Computed values

TaVN2 (Pmm2)
functional: PET-OMat-S (machine-learned potential)
lowest optical phonon at the zone centre (negative if imaginary): 240.2 cm⁻¹

MgGeP2 (P3m1)
functional: r2SCAN meta-GGA
remark: doubtful: the result may have an error that comes from the set-up or the analysis
mean distance from the P site to its first shell of neighbours: 2.461 Å

YAs (Fm-3m), on the lattice of ScAs
functional: PET-MAD-S 1.6 (machine-learned potential)
remark: without LO-TO splitting
top optical phonon: 247 cm-1

rock-salt RbBr (Fm-3m), at 4.5 GPa
functional: PET-OMAD-S (machine-learned potential)
shear modulus (Hill average): 8.43 GPa
Young's modulus (Hill average): 23.41 GPa
elastic constant C11: 87.06 GPa
elastic constant C12: 8.80 GPa
elastic constant C44: 0.54 GPa
Poisson's ratio (Hill average): 0.388
lab value: RbBr (NaCl structure, Fm-3m) at ambient pressure: Young's modulus 16.71 GPa (polycrystal, 298 K, Voigt-Reuss-Hill average of single-crystal constants, from single-crystal elastic constants); RbBr (NaCl type, Fm-3m) at ambient pressure: C12 4.672 GPa (single crystal, 298 K, adiabatic); RbBr (cubic, Fm-3m) at ambient pressure: C44 3.8 GPa (single crystal, 300 K); RbBr (fcc, Fm-3m) at ambient pressure: C11 31.55 GPa (single crystal, 300 K, adiabatic, ultrasonic); RbBr (rock salt, Fm-3m) at ambient pressure: shear modulus 6.46 GPa (single crystal, 295 K, Hill average of single-crystal constants, ultrasonic pulse), Poisson's ratio 0.301 (single crystal, 300 K, Hill average of measured single-crystal constants, ultrasonic pulse)

Ag (Fm-3m)
functional: GGA-PBE
volume: 18 Å³/atom
lab value: volume 16.87 Å³/atom (diffraction)

T2-MgAl2C2, +1.6% biaxial strain in the (11-20) plane
functional: PBEsol on HSE06 bands + spin-orbit coupling
electron mobility at 300 K (mean over directions): 198.4 cm²/(V s)
electron mobility at 300 K (in the strained plane, on average): 203.9 cm²/(V s)
electron mobility at 300 K (normal to the strained plane): 187.4 cm²/(V s)
hole mobility at 300 K (mean over directions): 50.54 cm²/(V s)
hole mobility at 300 K (in the strained plane, on average): 64.94 cm²/(V s)
hole mobility at 300 K (normal to the strained plane): 21.73 cm²/(V s)

YRu2Si2 (I4/mmm), on the lattice of LaRu2Si2
functional: GGA-PBEsol
phonon-limited resistivity at 300 K: 19 μΩ cm

bcc Nb, at 2 GPa
functional: GFN1-xTB (tight binding)
volume: 19 Å³/atom
lab value: Nb (Im-3m) at ambient pressure: volume 17.98 Å³/atom (diffraction)

Pd2ZrSi2 (I4/mmm)
functional: DFT-LDA
computed band gap: 0.0 eV

hcp Mg (P6_3/mmc)
functional: RPBE
density of states within about 0.2 eV of the Fermi level: 0.411 states/eV per atom
mean Fermi velocity: 10.03 10⁵ m/s
Drude plasma energy (mean over directions): 7.577 eV
Drude plasma energy (in the basal plane): 7.365 eV
Drude plasma energy (along c): 7.983 eV
resistivity times mean free path, ρλ (mean over directions): 9.881 10⁻¹⁶ Ω m²

α-Ta, +1% biaxial strain in the (001) plane
functional: PET-OMAD-S (machine-learned potential)
volume: 18 Å³/atom
lab value: unstrained Ta (Im-3m): volume 18.01 Å³/atom (diffraction)

zinc-blende CdTe, +1% biaxial strain in the (001) plane
functional: LAK
lowest optical phonon at the zone centre (negative if imaginary): 125.6 cm⁻¹

hcp Sr
functional: AM05
density of states within about 0.2 eV of the Fermi level: 1.372 states/eV per atom
mean Fermi velocity: 2.647 10⁵ m/s
Drude plasma energy (mean over directions): 2.435 eV
Drude plasma energy (in the basal plane): 2.188 eV
Drude plasma energy (along c): 2.867 eV
resistivity times mean free path, ρλ (mean over directions): 29.53 10⁻¹⁶ Ω m²

Ba2CaN2 (I4/mmm)
functional: PET-OMat-S (machine-learned potential)
elastic constant C44: 17.28 GPa
Poisson's ratio (Hill average): 0.297
longitudinal speed of sound in a polycrystal: 3.882 km/s
transverse speed of sound in a polycrystal: 2.085 km/s
elastic Debye temperature: 231.6 K

cubic Rb2S, +2.25% uniaxial strain along [001], other dimensions held
functional: GGA-PBE
mean electron mass: 0.34 m_e

CsCl-type CdAg
functional: PBE+D3(BJ)
remark: without LO-TO splitting
top optical phonon: 141 cm-1